{"compound": "Sb₂Se₃", "space_group": "#164", "experiment": "Sb2Se3 (Pnma): volume = 27.09 Å³/atom (diffraction)", "method": "HSE06+D3", "volume [Å³/atom]": 27.7}
{"compound": "NaLuPo₂", "space_group": "#166", "method": "DFT-r2SCAN", "effective mass of electrons [m_0]": 0.45}
{"compound": "Ti₃NiPd₂Ge₃", "space_group": "#38", "system": "uniaxial [100] strain of +3%", "method": "r2SCAN+SOC", "density of states within about 0.2 eV of the Fermi energy [states/eV per atom]": 0.541, "E(ε) − E(0) [meV atom⁻¹]": 6.074, "stress along the uniaxial loading direction (positive for tension) [GPa]": 4.494}
{"compound": "LaCoGa₅", "space_group": "#123", "method": "PET-OMat-S (machine-learned potential)", "formation energy per atom [eV/atom]": -0.43}
{"compound": "Zr5TiSn2", "space_group": "I4/mmm", "method": "OFR2", "volume [Å³/atom]": 21.1}
{"compound": "LaYNb₂O₈", "space_group": "#82", "method": "DFT-r2SCAN", "remark": "doubtful: the cell and its end members may not have kept one structure", "mixing energy relative to YNbO₄ and LaNbO₄ in the I41/a structure [meV atom⁻¹]": 13.64}
{"compound": "NbTi", "space_group": "#65", "method": "DFT-HSE06", "remark": "doubtful: it includes the strain energy of another functional's geometry", "formation energy per atom [eV/atom]": 0.09}
{"compound": "TiAg", "space_group": "#221", "method": "DFT-r2SCAN", "density of states within about 0.2 eV of the Fermi energy [states/eV per atom]": 0.735, "mean Fermi speed [10⁵ m/s]": 3.732, "spin polarization near EF [%]": 6.92, "maximum site-projected spin moment [Bohr magnetons]": 0.938}